Q: What does HSE06 give for C14H14I6Sn in Cc?
A: The volume is 19.2 Å^3/atom.
As measured, it has a volume of 16.88 Å³/atom (300 K, diffraction).

Q: What does MACE-MPA-0 (machine-learned potential) give for intermetallic Pt7Co in I4/mmm (remark: not the ground state)?
A: The B_0 is 251 GPa.

Q: What does rev-vdW-DF2 give for AsS2 in P2_1?
A: The a is 7.039 angstrom, the lattice constant b is 9.941 angstrom, the unit-cell parameter c is 7.788 angstrom, the volumetric mass density is 3.530 g/cm3, the mean nearest-neighbour distance is 2.206 angstrom and the cell angle beta (conventional cell) is 106.2 deg.
As measured, it has a = 7.916, b = 9.937, c = 7.118 Å (on the paper's own axes).

Q: What does r2SCAN give for intermetallic MoRh8 in I4/mmm (-3% (001) biaxial strain, out-of-plane dimension fixed)?
A: The mean nearest-neighbour distance is 2.593 angstrom, the shortest Mo–neighbor distance in the first coordination shell is 2.604 angstrom and the longest Mo bond length in the first coordination shell is 2.639 angstrom.

Task: estimate the PBEsol result for Sc2TaMn3 in P4/mmm (remark: doubtful).
Answer: highest spin magnetic moment among all atomic sites 2.255 μB

Task: estimate the PBEsol result for FePb4S2Te3 in I4mm.
Answer: DOS near E_F (about ±0.2 eV) 0.653 states/eV per atom, spin polarisation near the Fermi level -88.61 % and highest spin magnetic moment among all atomic sites 3.269 μB

Task: estimate the BLYP result for SnSi4O9 in C2 (remark: doubtful).
Answer: electron effective mass m* 1.58 mₑ

Task: estimate the HSE06 result for Sn5S3Se6Te in P3m1 (in the Pt5S3Se6Te lattice).
Answer: theoretical band-gap energy 0.00 eV

Q: What does r2SCAN give for AgTaO3 in C2/m (at 1.5 GPa)?
A: The longest Ta bond length in the first coordination shell is 2.219 angstrom and the volumetric change is -1.468 %.

Q: What does PBEsol give for SnZn5SeTe5 in Cm?
A: The volume is 27.8 Å^3/atom.

Task: estimate the HSE06 result for CsScMnI6 (cesium scandium manganese iodide) in P312.
Answer: enthalpy of formation -1.42 eV/atom

Q: What does PBEsol give for Hf4Fe3Pt in Pmmm (no spin)?
A: The volume is 15.8 Å^3/atom.

Task: estimate the PBEsol result for Ga4AlN2P3 in R3m.
Answer: volume 16.3 Å^3/atom

Task: estimate the r2SCAN result for Cu4ZnCdSi2S4Se4 in P1.
Answer: volume 20.1 Å^3/atom

Task: estimate the SOGGA11-X result for Al4SnSiTe2 in I-4 (biaxially strained by -1% in the (001) plane).
Answer: theoretical smallest direct gap 3.145 eV

Task: estimate the r2SCAN result for MgPb3Sn2Se6 in P3m1.
Answer: volume 27.3 Å^3/atom